Relaxed structures from a DFT study of Cl on P's site in InP (F-43m); neutral, Cl relaxed off the site, like an interstitial beside a vacancy

They can include metastable forms, forms that only their symmetry keeps from distorting, and reference structures, such as a clean host or a free molecule. Many lattices were held, and may come from another functional.

A supercell with the defect (1 Cl, 32 In and 31 P atoms), relaxed in r2SCAN:
64
Lattice="0 11.8937 0 -11.8937 0 0 0 0 11.8937" pbc="T T T"
In -2.984 2.972 0.02
In -8.937 8.863 0.014
In -9.344 3.12 0.421
P -1.491 4.488 1.445
Cl -10.407 0.384 1.484
P -4.461 1.472 1.485
P -7.43 4.489 1.524
P -10.407 7.379 1.485
P -4.46 7.351 1.485
P -7.336 10.292 1.462
P -1.585 10.292 1.507
In -11.476 3.119 2.553
In -2.902 0.067 2.986
In -5.941 2.973 2.954
In -2.96 5.901 2.987
In -8.851 5.996 3.046
In -11.882 8.863 2.96
In -5.839 8.877 2.994
In -8.657 11.507 3.239
P -1.266 1.62 4.237
P -7.433 1.482 4.459
P -4.45 4.423 4.469
P -10.368 4.488 4.463
P -1.495 7.417 4.466
P -7.371 7.482 4.521
P -4.413 10.454 4.454
P -10.43 10.292 4.556
In -0.015 0.067 5.873
In -2.881 2.915 5.852
In -0.016 5.901 5.932
In -2.973 8.927 5.944
In -5.921 0.005 5.975
In -8.943 2.972 5.955
In -5.926 5.911 5.971
In -8.902 8.878 6.057
P -10.408 1.473 7.432
P -4.461 1.531 7.432
P -7.424 4.423 7.442
P -1.498 4.424 7.421
P -10.407 7.351 7.431
P -4.461 7.442 7.432
P -1.483 10.454 7.384
P -7.438 10.454 7.479
In -0.022 8.877 8.81
In -3.004 0.005 8.892
In -11.877 2.973 8.912
In -8.909 5.901 8.936
In -3 5.912 8.897
In -5.953 8.927 8.924
In -8.911 0.067 8.994
In -6.045 2.915 9.016
P -1.55 7.482 10.342
P -10.385 10.292 10.307
P -1.488 1.482 10.404
P -4.472 4.423 10.394
P -10.447 4.489 10.401
P -7.426 7.417 10.398
P -4.508 10.454 10.41
P -7.656 1.62 10.627
In -0.268 11.507 11.628
In -0.074 5.996 11.822
In -6.023 0.067 11.882
In -5.964 5.901 11.881
In -3.085 8.877 11.874

A supercell with the defect (1 Cl, 108 In and 107 P atoms), relaxed in r2SCAN:
216
Lattice="0 17.8406 0 -17.8406 0 0 0 0 17.8406" pbc="T T T"
In -8.927 2.973 0.006
In -2.977 2.988 0.02
In -11.895 5.953 0.006
In -14.876 8.908 0.009
In -14.876 14.822 0.009
In -15.287 3.145 0.42
Cl -16.354 0.397 1.487
P -10.413 1.482 1.49
P -4.454 1.482 1.484
P -13.368 4.51 1.523
P -7.434 4.457 1.487
P -1.499 4.51 1.451
P -16.354 7.413 1.487
P -10.402 7.434 1.495
P -4.465 7.434 1.479
P -13.375 10.399 1.486
P -7.434 10.377 1.487
P -1.493 10.399 1.487
P -16.354 13.34 1.487
P -10.36 13.33 1.472
P -4.507 13.33 1.502
P -13.28 16.234 1.471
P -1.587 16.234 1.503
P -7.434 16.358 1.487
In -17.421 3.145 2.553
In -8.92 0.001 2.975
In -2.899 0.07 2.978
In -11.89 2.988 2.954
In -5.94 2.973 2.968
In -8.92 5.94 2.978
In -14.809 6.008 3.031
In -2.973 5.953 2.967
In -17.832 8.908 2.965
In -11.862 8.944 2.979
In -5.945 8.903 2.977
In -14.852 11.874 2.989
In -8.874 11.882 2.985
In -2.978 11.875 2.981
In -17.832 14.822 2.964
In -11.809 14.779 2.991
In -5.926 14.894 2.976
In -14.603 17.457 3.237
P -1.242 1.613 4.215
P -4.436 4.444 4.449
P -4.415 16.393 4.437
P -13.384 1.49 4.457
P -7.428 1.485 4.457
P -16.318 4.51 4.472
P -10.41 4.454 4.468
P -7.423 7.412 4.468
P -1.485 7.436 4.458
P -13.339 7.497 4.502
P -16.354 10.399 4.466
P -10.372 10.414 4.476
P -4.466 10.395 4.467
P -13.361 13.355 4.48
P -7.411 13.4 4.465
P -1.493 13.367 4.466
P -10.398 16.347 4.467
P -16.37 16.234 4.56
In -2.836 2.94 5.809
In -5.917 0.011 5.938
In -0.004 0.07 5.872
In -8.914 2.969 5.944
In -5.928 5.919 5.946
In -17.834 5.953 5.946
In -2.975 8.909 5.948
In -5.938 11.898 5.95
In -2.965 14.886 5.939
In -11.88 -0.002 5.96
In -14.887 2.988 5.95
In -11.883 5.953 5.957
In -14.861 8.944 5.979
In -8.901 8.905 5.958
In -11.87 11.879 5.971
In -0.008 11.875 5.951
In -14.849 14.779 6.031
In -8.903 14.873 5.96
P -16.351 1.482 7.427
P -10.402 1.486 7.439
P -4.388 1.515 7.362
P -7.426 4.446 7.434
P -1.476 4.444 7.409
P -13.372 4.454 7.431
P -16.346 7.434 7.439
P -10.391 7.426 7.45
P -4.459 7.42 7.433
P -7.425 10.409 7.437
P -1.494 10.395 7.439
P -10.394 13.389 7.446
P -4.453 13.394 7.426
P -13.373 16.347 7.442
P -7.416 16.372 7.431
P -1.463 16.393 7.388
P -13.365 10.414 7.468
P -16.369 13.33 7.481
In -14.865 0.001 8.921
In -8.912 0.002 8.929
In -2.965 0.011 8.891
In -17.835 2.973 8.913
In -11.896 2.969 8.926
In -5.914 2.954 8.887
In -14.862 5.94 8.92
In -8.91 5.928 8.93
In -2.973 5.919 8.902
In -11.883 8.905 8.939
In -5.944 8.912 8.917
In -0.004 8.903 8.919
In -8.914 11.891 8.927
In -2.976 11.898 8.912
In -11.88 14.873 8.938
In -5.944 14.873 8.917
In -0.002 14.894 8.9
In -14.855 11.882 8.967
P -13.384 1.485 10.413
P -7.434 1.501 10.407
P -1.483 1.485 10.401
P -10.407 4.446 10.415
P -4.461 4.446 10.399
P -16.354 4.457 10.407
P -13.372 7.412 10.418
P -7.434 7.43 10.407
P -1.495 7.412 10.396
P -16.354 10.377 10.407
P -10.404 10.409 10.416
P -4.463 10.409 10.398
P -13.376 13.4 10.43
P -7.434 13.39 10.407
P -1.491 13.4 10.384
P -16.354 16.358 10.407
P -10.409 16.372 10.425
P -4.458 16.372 10.389
In -0.012 11.882 11.847
In -11.903 0.011 11.923
In -5.955 0.002 11.885
In -0.002 0.001 11.894
In -14.873 2.973 11.901
In -8.953 2.954 11.927
In -2.971 2.969 11.888
In -11.895 5.919 11.912
In -5.957 5.928 11.884
In -0.005 5.94 11.894
In -14.864 8.903 11.896
In -8.924 8.912 11.897
In -2.985 8.905 11.875
In -11.891 11.898 11.902
In -5.954 11.891 11.887
In -14.865 14.894 11.914
In -8.924 14.873 11.897
In -2.987 14.873 11.876
P -1.502 10.414 13.346
P -16.339 13.33 13.333
P -16.357 1.482 13.387
P -4.466 1.486 13.375
P -13.392 4.444 13.405
P -7.441 4.446 13.38
P -1.495 4.454 13.383
P -16.362 7.434 13.375
P -10.408 7.42 13.381
P -4.476 7.426 13.364
P -13.374 10.395 13.375
P -7.442 10.409 13.377
P -10.415 13.394 13.388
P -4.473 13.389 13.368
P -1.494 16.347 13.372
P -13.404 16.393 13.426
P -7.452 16.372 13.383
P -10.479 1.515 13.452
In -0.006 8.944 14.835
In -2.997 11.879 14.844
In -0.018 14.779 14.783
In -8.95 0.011 14.876
In -2.987 -0.002 14.854
In -14.863 0.07 14.942
In -17.821 2.988 14.864
In -5.953 2.969 14.87
In -8.939 5.919 14.868
In -14.873 5.953 14.868
In -2.984 5.953 14.857
In -11.892 8.909 14.866
In -5.966 8.905 14.856
In -14.859 11.875 14.863
In -8.929 11.898 14.864
In -11.902 14.886 14.875
In -5.964 14.873 14.854
In -12.032 2.94 15.005
P -16.39 4.51 16.342
P -4.457 4.454 16.345
P -7.444 7.412 16.346
P -1.528 7.497 16.312
P -16.354 10.399 16.348
P -10.401 10.395 16.347
P -4.495 10.414 16.338
P -13.374 13.367 16.348
P -7.457 13.4 16.349
P -1.506 13.355 16.334
P -16.338 16.234 16.254
P -4.469 16.347 16.347
P -7.44 1.485 16.357
P -1.484 1.49 16.357
P -10.432 4.444 16.365
P -13.382 7.436 16.356
P -10.452 16.393 16.377
P -13.626 1.613 16.599
In -0.264 17.457 17.577
In -5.947 0.001 17.839
In -11.969 0.07 17.836
In -5.947 5.94 17.836
In -0.058 6.008 17.783
In -8.922 8.903 17.837
In -3.006 8.944 17.835
In -11.889 11.875 17.833
In -5.993 11.882 17.829
In -0.016 11.874 17.825
In -3.058 14.779 17.823
In -8.941 14.894 17.838

A supercell with the defect (1 Cl, 32 In and 31 P atoms), relaxed in HSE06 with r2SCAN's correction to the forces for the k-mesh:
64
Lattice="0 11.8446 0 -11.8446 0 0 0 0 11.8446" pbc="T T T"
In -2.973 2.957 0.017
In -8.899 8.826 0.013
In -9.304 3.126 0.419
P -1.49 4.471 1.437
Cl -10.363 0.386 1.475
P -4.442 1.465 1.479
P -7.395 4.471 1.522
P -10.364 7.348 1.479
P -4.443 7.325 1.478
P -7.308 10.25 1.457
P -1.576 10.251 1.499
In -11.431 3.126 2.546
In -5.915 2.957 2.945
In -11.833 8.827 2.947
In -2.891 0.065 2.972
In -2.951 5.88 2.974
In -8.815 5.97 3.033
In -5.819 8.841 2.981
In -8.623 11.462 3.223
P -1.265 1.609 4.224
P -7.399 1.471 4.444
P -10.322 4.471 4.45
P -1.487 7.385 4.446
P -4.395 10.407 4.435
P -4.431 4.405 4.451
P -7.342 7.448 4.502
P -10.386 10.251 4.535
In -2.87 2.903 5.83
In -0.014 0.065 5.851
In -8.902 2.957 5.931
In -5.902 5.887 5.945
In -0.014 5.88 5.91
In -2.959 8.887 5.918
In -5.894 0 5.952
In -8.865 8.842 6.028
P -10.365 1.466 7.402
P -4.443 1.523 7.401
P -7.393 4.405 7.412
P -1.492 4.406 7.39
P -10.363 7.325 7.401
P -4.443 7.41 7.401
P -7.408 10.407 7.449
P -1.477 10.407 7.354
In -0.022 8.841 8.777
In -2.995 0 8.853
In -11.831 2.958 8.875
In -8.874 5.878 8.897
In -2.986 5.888 8.861
In -5.929 8.888 8.888
In -8.873 0.066 8.957
In -6.018 2.904 8.977
P -1.542 7.448 10.301
P -10.343 10.25 10.266
P -1.487 1.471 10.357
P -4.453 4.406 10.352
P -10.408 4.471 10.355
P -7.397 7.383 10.356
P -4.49 10.407 10.367
P -7.62 1.611 10.58
In -0.268 11.462 11.578
In -5.997 0.065 11.833
In -5.938 5.878 11.833
In -0.073 5.97 11.776
In -3.069 8.841 11.824

A supercell with the defect (1 Cl, 32 In and 31 P atoms), relaxed in PBEsol with r2SCAN's correction to the forces for the k-mesh:
64
Lattice="0 11.8636 0 -11.8636 0 0 0 0 11.8636" pbc="T T T"
In -2.981 2.965 0.022
In -8.921 8.839 0.02
In -9.318 3.102 0.418
Cl -10.287 0.413 1.385
P -1.489 4.47 1.449
P -4.451 1.463 1.483
P -7.415 4.468 1.524
P -10.382 7.346 1.483
P -4.447 7.33 1.48
P -7.315 10.261 1.456
P -1.576 10.271 1.518
In -11.438 3.103 2.539
In -2.891 0.075 2.989
In -5.925 2.959 2.951
In -2.954 5.885 2.982
In -8.83 5.973 3.045
In -11.851 8.83 2.952
In -5.821 8.855 2.986
In -8.636 11.478 3.23
P -1.256 1.637 4.219
P -4.401 10.429 4.443
P -7.415 1.479 4.454
P -4.444 4.414 4.461
P -10.349 4.469 4.454
P -1.495 7.397 4.459
P -7.355 7.468 4.508
P -10.417 10.272 4.539
In -2.873 2.911 5.838
In -0.025 0.077 5.855
In -8.921 2.964 5.945
In -0.019 5.885 5.919
In -2.968 8.906 5.932
In -5.908 0.003 5.961
In -5.917 5.901 5.957
In -8.884 8.863 6.037
P -10.383 1.464 7.415
P -4.448 1.529 7.411
P -7.404 4.411 7.426
P -1.498 4.414 7.408
P -10.379 7.33 7.41
P -4.452 7.424 7.416
P -1.479 10.43 7.364
P -7.422 10.428 7.464
In -0.021 8.856 8.783
In -2.998 0.003 8.871
In -11.851 2.959 8.889
In -8.888 5.883 8.916
In -2.993 5.902 8.881
In -5.941 8.904 8.906
In -8.886 0.069 8.977
In -6.027 2.902 8.991
P -1.544 7.468 10.318
P -10.357 10.261 10.278
P -1.491 1.479 10.378
P -4.462 4.411 10.368
P -10.424 4.468 10.378
P -7.412 7.398 10.376
P -4.499 10.429 10.386
P -7.638 1.627 10.601
In -0.27 11.476 11.598
In -0.081 5.974 11.794
In -3.074 8.862 11.848
In -6.014 0.07 11.85
In -5.953 5.883 11.851
